First-principles data

## C40 vanadium disilicide [P6_222, hexagonal]
PBE results
electronic DOS in a window of about ±0.2 eV centered on the Fermi energy: 0.587 states/eV per atom
modulus of rigidity (Hill average): 148.4 GPa
E_Hill: 347.0 GPa
C11: 366.3 GPa
C12: 56.18 GPa
C13: 74.52 GPa
measured: shear modulus = 147.9 GPa (single crystal, Hill average of measured single-crystal elastic constants), Young's modulus = 331 GPa, C11 = 357.8 GPa (experimental value quoted from Chu et al. 1996), C12 = 50.6 GPa (experimental value quoted from Chu et al. 1996), C13 = 68.1 GPa (experimental value quoted from Chu et al. 1996)

## cubic perovskite NbBaO3 [Pm-3m, cubic], at 6 GPa
PBE results
atomic volume: 13.6 Å³/atom
measured: NbBaO3 (Pm-3m) at ambient pressure: volume = 13.18 Å³/atom (diffraction)

## trigonal ZnMg2O3 [P-3m1, trigonal]
PBE results
lattice constant a: 3.028 Å
length of lattice vector c: 7.395 Å
theoretical density: 4.581 g cm⁻³
average distance from each atom to its closest neighbor: 2.128 Å

## orthorhombic Cu3Ca2SrO6 [Cmmm, orthorhombic]
MACE-MPA-0 (machine-learned potential) results
bulk modulus B_0: 122 GPa

## tetragonal NiMo [P4/mmm, tetragonal]
LDA results
atomic volume: 12.5 Å³/atom

## rhombohedral Sn2LiAs2 [R-3m, rhombohedral]
PET-MAD-S 1.6 (machine-learned potential) results
atomic volume: 23.5 Å³/atom

## orthorhombic Ti2ZrPb3O9 [Pmm2, orthorhombic], +1% biaxial strain in the (010) plane
vdW-DF-C09 results
remark: doubtful
average electron effective mass: 0.88 m0

## CuPt-ordered Ga0.5Al0.5As [R3m, rhombohedral], +3.6% uniaxial strain along [0001]
PBEsol results
atomic volume: 23.5 Å³/atom

## BaZrAl8 [C2/m], +1.2% uniaxial strain along [010]
PBEsol results
electronic DOS in a window of about ±0.2 eV centered on the Fermi energy: 0.399 states/eV per atom
uniaxial tensile stress (negative in compression): 0.880 GPa

## trigonal HgCdSeTe [P3m1, trigonal], -1% uniaxial strain along [0001]
PBEsol results
average Poisson strain: 0.303 %

## bct tin [I4/mmm, tetragonal]
GFN1-xTB (tight binding) results
atomic volume: 19.8 Å³/atom
measured: volume = 29.51 Å³/atom (diffraction)

## trigonal SnHfO4 [P-3m1, trigonal], -1% biaxial strain in the (0001) plane
LDA results
strain energy per atom: 3.575 meV per atom
mean in-plane stress σ_∥ (positive = tensile): -4.514 GPa